Calculated properties

Compound & Symmetry & Case & Method & Average volume per atom [Å3/atom] & experimental value \\
\hline
MnCuAs & Pnma & - & r2SCAN+rVV10 & 14.9 & - \\
rhombohedral BiLiBr6 & #148 & - & r2SCAN+rVV10 & 28.9 & - \\
cubic OsSi2 & #225 & - & GGA-PBE & 15.6 & - \\
RbLaTa2O7 & P312 & no spin & HSE & 23.4 & - \\
cubic AlAuHf & #216 & - & HSE & 20.4 & - \\
cubic Ga2ZnSe4 & #227 & - & HSE06+D3 & 21.1 & - \\
LuFe4Ge2 & Pnnm & - & r²SCAN & 14.6 & - \\
orthorhombic SnMnLi2Se4 & #31 & - & r2SCAN+rVV10 & 25.1 & - \\
tetragonal Rh2SrLi2 & #139 & - & r²SCAN & 18.8 & - \\
Mg2RuH4 & Cmcm & - & GGA-PBE & 10.2 & volume = 10.00 Å³/atom (diffraction) \\
hexagonal ThOF2 & #194 & - & HSE & 12.9 & - \\
Li2PdF6 & P-31m & - & r2SCAN+rVV10 & 11.2 & Li2PdF6 (P21/c): volume = 10.73 Å³/atom (diffraction) \\
Mn2TiIrO6 & R3 & - & r2SCAN+U & 10.9 & - \\
orthorhombic ScCuSrSe3 & #63 & - & vdW-DF3-opt2 & 22.2 & - \\
hexagonal Sn3CuTi5 & #193 & - & GGA-PBE & 18.0 & - \\
LiCuMnS2 & Fdd2 & - & r²SCAN & 17.7 & - \\
Sc2Ti2MnRh5 & R-3m & - & r²SCAN & 15.4 & - \\
spinel MgLu2Se4 & - & - & r²SCAN & 26.8 & - \\
GeF2 & P21/c & - & r2SCAN+rVV10 & 17.2 & GeF2 (P212121): volume = 16.73 Å³/atom (diffraction) \\
monoclinic NbMg2N3 & #12 & - & r²SCAN & 10.4 & - \\
hexagonal SnIn2Co3 & #191 & - & r²SCAN & 17.6 & - \\
hexagonal CuTbGe & #186 & - & r²SCAN & 19.1 & - \\
AgTaCl6 & R-3 & - & r2SCAN+rVV10 & 24.0 & - \\
hexagonal Sn2AlRh3Zr3 & #189 & - & GGA-PBE & 18.6 & - \\